Simulation summary

formula & space group & theory & atomic volume [Å^3/atom] & measured \\
\hline
cubic Ni₂Y & Fd3̄m & vdW-DF-C09 & 14.5 & volume 15.43 Å³/atom (diffraction) \\
tetragonal sodium lanthanum oxide & I4₁/amd & DFT-PBE & 16.7 & - \\
gallium(III) antimonide & - & MACE-MPA-0 (machine-learned potential) & 29.8 & - \\
cubic ordered Si₀.₃₇₅Ge₀.₆₂₅ & P4̄3m & DFT-PBEsol & 21.8 & - \\
B2 AlIr & Pm3̄m & PET-OMat-S (machine-learned potential) & 13.7 & - \\
tetragonal niobium monophosphide & I4₁md & DFT-PBEsol & 15.5 & - \\
triclinic In₅AlN₂As₃Sb & P1 & DFT-r2SCAN & 23.3 & - \\
tetragonal ordered SrHf₀.₅Zr₀.₂₅Ti₀.₂₅O₃ & P4/m & DFT-PBE & 13.6 & - \\